{"formula": "beta-Ge3N4", "xc": "PET-OMAD-S (machine-learned potential)", "volume [Å³ per atom]": 12.4}
{"formula": "AgCu2Ga", "sg": "P4/mmm", "case": "+2% biaxial strain in the (001) plane", "xc": "GGA-PBEsol", "volume [Å³ per atom]": 13.6}
{"formula": "ordered Mg0.5Cd0.25Zn0.25Te", "sg": "P3m1, no. 156", "case": "P3m1 ordered phase, 10% dissimilar pairs", "xc": "GGA-PBEsol", "volume [Å³ per atom]": 32.2}
{"formula": "ordered RuGe0.5Si0.5", "sg": "Fm-3m, no. 225", "xc": "GGA-PBE", "volume [Å³ per atom]": 13.3}
{"formula": "NbAs", "sg": "P-6m2", "measured": "NbAs (I41md): volume = 17.39 Å³/atom (diffraction)", "xc": "PBE+D3(BJ)-ATM", "volume [Å³ per atom]": 17.2}
{"formula": "AlB3As4", "sg": "Pmm2, no. 25", "xc": "rev-vdW-DF2", "volume [Å³ per atom]": 19.8}
{"formula": "GaAl2N3", "sg": "P3m1, no. 156", "case": "(10-10) biaxial strain, ε = +0.75%", "xc": "GGA-PBE", "volume [Å³ per atom]": 11.2}
{"formula": "ZrGeSi2O8", "sg": "C2, no. 5", "xc": "PW91", "volume [Å³ per atom]": 16.0}
{"formula": "MgAgCd2", "sg": "Fm-3m, no. 225", "xc": "DFT-LDA", "volume [Å³ per atom]": 18.0}
{"formula": "Nb2CN", "sg": "R-3m", "case": "+1% biaxial strain in the (10-10) plane", "xc": "GGA-PBEsol", "volume [Å³ per atom]": 11.0}
{"formula": "BaHfS3", "sg": "P63/mmc, no. 194", "xc": "GGA-PBE", "volume [Å³ per atom]": 25.7}
{"formula": "Mo2VReS8", "sg": "Pmm2, no. 25", "case": "(010) biaxial strain, ε = +2.4%", "xc": "PBE+D3(BJ)", "volume [Å³ per atom]": 17.3}